DFT results

Task: estimate the DFT-PBE result for Ba(IO₃)₂ (R3).
Answer: ΔHf -0.98 eV per atom
Measurements on Ba(IO3)2 (C2/c) find a formation enthalpy of -1027 kJ/mol (compiled standard thermochemical table).

Task: estimate the r2SCAN+rVV10 result for GeSbI₂ (P3̄m1).
Answer: ΔHf -0.21 eV per atom

Task: estimate the DFT-r2SCAN result for wurtzite AlN (P63mc).
Answer: ΔHf -1.63 eV per atom
As measured, it has a formation enthalpy of -318 kJ/mol (hexagonal, 298 K).

Task: estimate the DFT-r2SCAN result for KPdS₂ (C2/m).
Answer: ΔHf -0.81 eV per atom

Q: What does DFT-r2SCAN give for HfNi4Si2 (P42/mnm) (no spin)?
A: The ΔHf is -0.64 eV per atom.

Q: What does r2SCAN+rVV10 give for Cs2BeCo2Te4 (P42/nnm)?
A: The ΔHf is -0.56 eV per atom.

Task: estimate the DFT-r2SCAN result for Co3V3O8 (Imm2).
Answer: ΔHf -1.99 eV per atom

Q: What does DFT-r2SCAN give for Ba₃Cu₂S₂F₄ (Cmmm)?
A: The ΔHf is -2.79 eV per atom.

Task: estimate the r2SCAN+U result for Lu₅Fe₂O₁₂ (C2).
Answer: ΔHf -3.05 eV per atom

Q: What does r2SCAN+rVV10 give for Na2InSb (Fm-3m)?
A: The ΔHf is -0.34 eV per atom.

Task: estimate the DFT-r2SCAN result for γ-LiFeO₂.
Answer: ΔHf -1.91 eV per atom
As measured, LiFeO2 (cubic, Fm-3m) has a formation enthalpy of -769 kJ/mol (298 K).

Q: What does r2SCAN+D4 give for GeH₂Br₂ (P1̄)?
A: The ΔHf is -0.31 eV per atom.